strontium hafnium titanium oxide (Sr2HfTiO6) (space group I4/m), (100) surface, thickness t = 11.2 Å / MACE-MPA-0 (machine-learned potential) / surface formation energy 1.02 J m-2
(10-10)-oriented wurtzite cadmium selenide surface, thickness t = 7.5 Å / PET-OMat-S (machine-learned potential) / surface formation energy 0.23 J m-2
Sr2NF, (11-20) film, about 8 Å thick ({110} on the underlying cubic axes), with Cl for the outermost F / DFT-PBE / ionization energy 2.49 eV
ordered Hf0.5Ti0.5C (space group R-3m), neutral antisite titanium on the hafnium sublattice (TiHf), 28 atoms per supercell / DFT-PBE / density of states within about 0.4 eV of the Fermi energy 0.164 states/eV per atom
gallium aluminum oxide (GaAlO3) (space group R-3), (0001) surface, thickness t = 17.7 Å / SevenNet-l3i5 (machine-learned potential) / surface formation energy 0.87 J m-2
(110)-oriented cubic elpasolite Rb2KCrF6 surface, thickness t = 12.7 Å / DFT-PBE / highest spin moment of any atom 2.355 Bohr magnetons
Sr2PH (space group P3m1), (11-20) surface, 4.4 Å film / hybrid DFT (HSE06) / calculated direct band gap 2.066 eV
Cd3SSeTe (space group P3m1), neutral cadmium self-interstitial (Cd_{i}), 36 atoms per supercell, pure elements as reference / rSCAN (remark: doubtful: it includes the strain energy of another functional's geometry) / E_f 1.46 eV
NaCl-type calcium selenide / DFT (LDA) / average volume per atom 24.6 Å3/atom
MoSeTe (space group P-3m1), 2D form, 3L / DFT-PBE (remark: doubtful) / electron affinity χ 3.68 eV
(010)-oriented Sr2PbO4-type cadmium orthostannate surface, thickness t = 5.0 Å / DFT (LDA) (remark: doubtful: it includes the strain energy of another functional's geometry) / surface formation energy 1.14 J m-2
cobalt copper silicide (CoCuSi2) (space group Pmc2_1), (010) surface, thickness t = 16.9 Å / DFT-PBE (remark: doubtful: it includes the strain energy of another functional's geometry) / surface formation energy 1.60 J m-2
(11-20)-oriented CdMgSSe surface (space group R3m), thickness t = 8.4 Å / revPBE+D3(BJ) (remark: doubtful: it includes the strain energy of another functional's geometry) / surface formation energy 0.64 J m-2
Y2O3 (space group R-3c) / MACE-MPA-0+D3(BJ) (machine-learned potential) / average volume per atom 14.7 Å3/atom [experimental value: Y2O3 (Ia-3): volume = 14.89 Å³/atom (diffraction)]
indium silver telluride (InAgTe2) (space group P-42_1m), (100) surface, thickness t = 14.7 Å / DFT-PBE / calculated energy gap 0.84 eV [experimental value: bulk InAgTe2 (I-42d): band gap = 1.0 eV]
rock-salt tin monophosphide (space group Fm-3m), zinc dopant on a tin site (ZnSn), 1-in-16 replacement / DFT-PBEsol / energy of substitution 0.35 eV
ordered AlAs0.5Sb0.5 (space group P-4m2) / HSE06@PBE / calculated largest energy gap near the Fermi level 1.899 eV / calculated highest occupied to lowest unoccupied eigenvalue gap 1.899 eV
(001)-oriented NaCl-type scandium antimonide surface, thickness t = 8.8 Å / DFT-PBE / density of states within about 0.2 eV of the Fermi energy 0.167 states/eV per atom
tetragonal BaFe2As2 (space group I4/mmm), (101) surface, 7.6 Å film / DFT-PBE (remark: doubtful) / surface formation energy 1.07 J m-2
hcp iron, tungsten at a substitutional site (WFe), x_W = 4.17% / DFT-PBE (remark: doubtful) / lattice parameter along the a axis 2.479 angstrom / c lattice constant 3.926 angstrom / doped-site bond distance d_avg, averaged over the 12 nearest neighbours 2.507 angstrom / relative change in volume per atom 2.753 %
CoSbO4 (space group Imma), (110) surface, 4.2 Å film / PBE+rVV10L (remark: doubtful: it includes the strain energy of another functional's geometry) / surface formation energy 1.08 J m-2
cobalt tungsten phosphide (CoWP) (space group Pnma), (010) surface, thickness t = 5.6 Å / DFT-PBE / average nearest-neighbor distance 2.279 angstrom / height difference between the highest and lowest nuclei in the film 4.197 angstrom / min. internuclear distance 2.194 angstrom
TiMoS2Te2 (space group P-6m2), phosphorus dopant on a sulfur site (PS), 1-in-8 replacement / rev-vdW-DF2 / energy of substitution 1.12 eV
magnesium cadmium mercury telluride (Mg2CdHgTe4) (space group Pm), neutral magnesium monovacancy (VMg) (site 2 of 2), 32 atoms per supercell / DFT (r2SCAN) / average displacement of first-nearest-neighbor atoms away from the defect site -0.182 angstrom / maximum host-atom displacement Δr_max 0.269 angstrom
2H-molybdenum ditelluride, 2D form, 4L / rev-vdW-DF2 / electron affinity χ 4.18 eV [experimental value: MoTe2 (P63/mmc): electron affinity = 4.14 eV (film, 5.6 nm, UPS valence edge combined with the Tauc gap)]
(11-20)-oriented MgZnSSe surface (space group P3m1), thickness t = 8.1 Å / DFT (LDA) / ionization energy 6.20 eV
ZrN (space group P63/mmc) / revPBE / density of states within about 0.4 eV of the Fermi energy 0.272 states/eV per atom
hafnium molybdenum arsenide (HfMoAs2) (space group Imm2), (010) surface, thickness t = 7.1 Å / PET-OMAD-S (machine-learned potential) / surface formation energy 1.78 J m-2
(11-20)-oriented SnCSi6 surface (space group R3m), thickness t = 11.2 Å / PBEsol+SOC / density of states within about 0.2 eV of the Fermi energy 0.256 states/eV per atom
WMoC (space group P21212), (010) surface, 5.2 Å film / vdW-DF-cx / density of states within about 0.2 eV of the Fermi energy 0.650 states/eV per atom
titanium platinum silicide (TiPtSi2) (space group Pmc2_1), (010) surface, thickness t = 14.0 Å / DFT (r2SCAN) / WF 4.84 eV
TiSi (space group Cmmm), neutral Ti vacancy, 32-atom cell, Si-rich / DFT (r2SCAN) / E_f 0.50 eV